| compound | space group | functional | elastic stiffness coefficient c33 [GPa] | elastic stiffness coefficient c44 [GPa] | elastic stiffness coefficient c66 [GPa] | experiment |
|---|---|---|---|---|---|---|
| β-lithium gallate | - | revPBE | 144 | 48.2 | 50.6 | - |
| FeV2O4 | Fd-3m | r²SCAN+D4 | 288 | 70.9 | 70.9 | - |
| Bi2Ga4O9 | Pbam | RPBE | 178 | 55.1 | 62.3 | - |
| rhodium triantimonide (RhSb3) | Im-3 | DFT-LDA | 205 | 51.1 | 51.1 | - |
| matlockite-type BaClF | P4/nmm | optB86b-vdW | 67.7 | 20.9 | 25.9 | C33 = 65.6 GPa (sound velocities), C44 = 20.4 GPa (sound velocities), C66 = 23.8 GPa (sound velocities) |
| calcium oxide (CaO) | - | HSEsol | 242 | 82.3 | 82.3 | C44 = 80.32 GPa (rock salt, 298 K, sound velocities) |
| monoclinic copper germanium sulfide | - | OFR2 | 138 | 28.6 | 40.2 | - |
| corundum-type V2O3 | R-3c | revPBE+D3 | 354 | 137 | 85.4 | C33 = 332 GPa (trigonal, single crystal, 293 K, ultrasonic), C44 = 80 GPa (trigonal, single crystal, 293 K, ultrasonic) |